DFT results

r²SCANh run on C14 ScFe2 [P63/mmc] finished: lattice constant a = 5.074 Å, lattice constant c = 8.191 Å; vs measured: a = 4.974, c = 8.135 Å (300 K, powder XRD)
HSEsol run on layered VLiO₂ [R3̄m] (remark: in its own antiferromagnetic order) finished: magnetic moment = 0.00 μB per atom
OFR2 run on L12-ordered Pt₃Cr finished: magnetic moment = 0.69 μB per atom; vs measured: net moment 0.63 μB/atom (from the magnetisation, on an annealed alloy)
B3LYP run on zircon-type HoPO₄ finished: highest phonon at Γ with LO-TO splitting = 1180 cm⁻¹
AM05 run on monoclinic CrPbO₄ finished: volume = 15.0 Å³ per atom; vs measured: volume 14.67 Å³/atom (diffraction)
QSGW run on Nowotny–Juza ZnLiP, using the r²SCAN-relaxed structure finished: computed least direct gap = 2.95 eV
r²SCAN+D4 run on GaCoFe₂ [F4̄3m] finished: formation energy = -0.13 eV per atom
PBE+D3 run on α-LiIO₃ finished: lattice constant a = 5.439 Å, lattice constant c = 5.105 Å; vs measured: a = 5.481, c = 5.171 Å (α, single crystal)
hybrid DFT (HSE06) run on β-PdH finished: lattice constant a = 4.091 Å; vs measured: a = 4.09 Å (powder, 77 K)
OFR2 run on Sr₂Si₅N₈ [Pmn2₁] finished: computed least direct gap = 3.30 eV; vs measured: optical gap 4.4 eV (approximate, reflection spectrum)
hybrid DFT (HSE06) run on Zn₄Si₂O₇(OH)₂·H₂O [Imm2] finished: computed least direct gap = 5.42 eV
vdW-DF2 run on cubic CrN (remark: in its own antiferromagnetic order) finished: magnetic moment = 0.00 μB per atom
SCAN run on Yb2Ti2O7 [Fd-3m] finished: volume = 11.3 Å³ per atom; vs measured: volume 11.68 Å³/atom (diffraction)
HSE06+D3 run on InLa₄SbS₉ [P4₁2₁2] finished: formation energy = -1.89 eV per atom
HSEsol run on NdAlO3 [R-3c] finished: volume = 10.3 Å³ per atom; vs measured: volume 10.69 Å³/atom (diffraction)
LAK run on Cu2MgSiS4 [Pmn21] finished: volume = 19.3 Å³ per atom; vs measured: volume 18.83 Å³/atom (293 K, diffraction)
optB88-vdW run on hexagonal CuS finished: formation energy = -0.26 eV per atom; vs measured: formation enthalpy -53.1 kJ/mol (298 K)
rVV10 run on blythite (Mn₅Si₃O₁₂) finished: spin moment of Mn = 4.29 μB
r²SCAN with independent particles and r²SCAN's gap run on chalcopyrite CdSiAs₂, using the r²SCAN-relaxed structure (remark: at long wavelengths) finished: refractive index = 3.40, birefringence = 0.0157
B3LYP run on Heusler FeCo₂Ge [Fm3̄m] finished: formation energy = -0.16 eV per atom; vs measured: formation enthalpy -46 kJ/mol (give or take 0.022, at 298 K, by direct synthesis calorimetry)
r²SCANh run on Ti₃Na₂O₇ [P2₁/m], using the r²SCAN-relaxed structure finished: computed band gap = 4.48 eV; vs measured: optical gap 3.7 eV (pristine, undoped, UV-vis diffuse reflectance)
revTPSS run on rhombohedral Bi₂Se₃ [R3̄m] finished: bulk modulus = 19 GPa; vs measured: bulk modulus 53 GPa (rhombohedral tetradymite, 300 K, high-pressure powder XRD)
r²SCANh run on VLaI₅O₁₆ [P2₁/c] finished: volume = 15.4 Å³ per atom; vs measured: volume 15.52 Å³/atom (293 K, diffraction)
BLYP run on Heusler AlTiCo₂ [Fm3̄m] finished: lattice constant a = 5.892 Å; vs measured: a = 5.846 Å (L21 Heusler, polycrystal, X-ray Debye-Scherrer)